Computed values

Formula  Space group  expt.  Theory  Remark  E_f [eV/atom]
Sb₂CrS₆  No. 12  -  rVV10  -  -0.40
AuAg₅  No. 123  -  DFT (r2SCAN)  -  -0.03
Zr₂Nb₂BiSb  No. 63  -  hybrid DFT (HSE06)  -  -0.51
NiWO4  C2/m  NiWO4 (P2/c): formation enthalpy = -1130 kJ/mol (298 K, Kubaschewski's thermochemical tables)  DFT-PBEsol  -  -1.70
Ti₂Pt₃Zn₂  No. 166  -  OFR2  doubtful: it includes the strain energy of another functional's geometry  -0.72
Sb2AsS2  C2/m  -  DFT (LDA)  doubtful: it includes the strain energy of another functional's geometry  -0.25
Ba2SiSe3S  P21  -  hybrid DFT (HSE06)  -  -1.69
Ru6Pt  R-3m  -  optB88-vdW  doubtful: it includes the strain energy of another functional's geometry  0.10